Computed values

[optB88-vdW] Ba2 O4 Ti1 (space group I4/mmm): elastic constant C33 = 160.9 GPa, elastic constant C44 = 43.59 GPa
[DFT (r2SCAN)] Ni1 Sc1 (space group Pm-3m): density of states within about 0.2 eV of the Fermi level = 0.620 states/eV per atom, mean Fermi velocity = 6.514 10⁵ m/s
[MACE-MPA-0 (machine-learned potential)] Ba2LaAg5O6 (space group C2/m): lowest optical phonon at the zone centre (negative if imaginary) = 29.68 cm⁻¹
[SevenNet-0+D3(BJ) (machine-learned potential)] Be5ZnO6 (space group Cm): volume = 8 Å³ per atom
[DFT (PBE)] Co1 Fe1 Pt2 (space group Pmmm) (remark: doubtful: it includes the strain energy of another functional's geometry): formation energy = -0.2 eV per atom
[SevenNet-0 (machine-learned potential)] Ag1 Se1 (space group F-43m): elastic constant C11 = 45.31 GPa, elastic constant C12 = 49.79 GPa, elastic constant C44 = -4.24 GPa
[DFT (LDA)] O3 W1 (space group Pm-3m), (110)-plane biaxial strain: -0.8% (remark: doubtful): volume = 13 Å³ per atom; vs lab value: unstrained O3 W1 (P21/c): volume 13.22 Å³/atom (diffraction)
[DFT (r2SCAN)] C1 Si1 (space group P6₃/mmc) (remark: doubtful: it includes the strain energy of another functional's geometry): energy relative to the P63mc structure = 888.8 meV/atom
[PET-OMat-S (machine-learned potential)] Ga1 Li2 Rh1 (space group F-43m), (001) in-plane biaxial strain of +3%, no out-of-plane cell relaxation: energy relative to the unstrained cell = 12.44 meV/atom, mean in-plane stress, positive in tension = 4.613 GPa
[DFT (PBEsol)] ErNbO4 (space group I-4m2): formation energy = -3.0 eV per atom
[DFT (PBEsol)] SrAl2ZrO6 (space group P4/mmm): formation energy = -3.0 eV per atom
[PET-OMAD-S (machine-learned potential)] Bi1 Ge1 Sb1 Te4, 2D form, in-plane strain: +1%, biaxial: lowest optical phonon at the zone centre (negative if imaginary) = 29.77 cm⁻¹
[LAK] Cd1 Pb1 Si1 Te4 (space group R3m): density of states within about 0.2 eV of the Fermi level = 0.471 states/eV per atom
[PBEsol+D3(BJ)] B3 AlSb: calculated band gap = 1.1 eV; vs lab value: band gap 1.6 eV (300 K)
[SevenNet-0 (machine-learned potential)] O5 S5 Sb4 (space group P-1): formation energy = -0.4 eV per atom
[PET-OMat-S (machine-learned potential)] In3AlGa2Se6, sheet, +2.4% biaxial strain in its plane: energy relative to the unstrained cell = 8.268 meV/atom, mean in-plane stress, positive in tension = 1.546 N/m
[DFT (PBEsol)] Cr4 Fe1 Mg1 O8 (space group Imm2): largest spin moment on one atom = 3.132 μB
[DFT (r2SCAN)] YSc2AlN4 (space group R-3m): elastic Debye temperature = 774.6 K
[DFT (PBEsol)] Br3 I3 K2 S1 (space group R3m): density = 4.025 g/cm³, mean distance to the nearest neighbour = 2.824 Å, lattice constant a = 7.573 Å, lattice constant c = 18.21 Å, mean distance from the S site to its 6 nearest neighbours = 2.597 Å
[bond-order (force field)] Cd2SeTe (space group P3m1), +0.75% biaxial strain in the (0001) plane: energy relative to the unstrained cell = 0.955 meV/atom, mean in-plane stress, positive in tension = 0.642 GPa
[DFT (PBE)] ZnSiSb2 (space group P3m1): volume = 29 Å³ per atom
[rev-vdW-DF2] Br2 Ge1 I2 Sn1 (space group R3m), uniaxial strain ε = +1.2% along [1-100]: lattice constant a = 4.289 Å, lattice constant c = 39.76 Å, density = 4.794 g/cm³, mean distance to the nearest neighbour = 2.992 Å, shortest distance from I to its first shell of neighbours = 3.021 Å, longest distance from I to its first shell of neighbours = 3.172 Å
[DFT (PBE)] RbAlO2 (space group Pna21): longest distance from Rb to its first shell of neighbours = 3.179 Å
[PET-OMat-S (machine-learned potential)] Pt1 Si1 (space group F-43m), under 12 GPa pressure: volume = 18 Å³ per atom; vs lab value: Pt1 Si1 (Pnma) at ambient pressure: volume 14.79 Å³/atom (diffraction)